Q: What does DFT-PBEsol give for beta′-AgZn (space group Pm-3m)?
A: The density of states within about 0.2 eV of the Fermi level is 0.243 states/eV per atom, the mean Fermi velocity is 14.66 10⁵ m/s, the shear modulus (Hill average) is 26.56 GPa, the Young's modulus (Hill average) is 73.92 GPa, the elastic constant C11 is 120.3 GPa and the elastic constant C12 is 110.4 GPa.
In experiments on it, the C11 is 101.9 GPa (ultrasonic pulse-echo data of Matsuo 1980).

Task: estimate the rev-vdW-DF2 result for TaNbRu2 (space group P4/mmm) (remark: doubtful: it includes the strain energy of another functional's geometry).
Answer: formation energy -0.28 eV per atom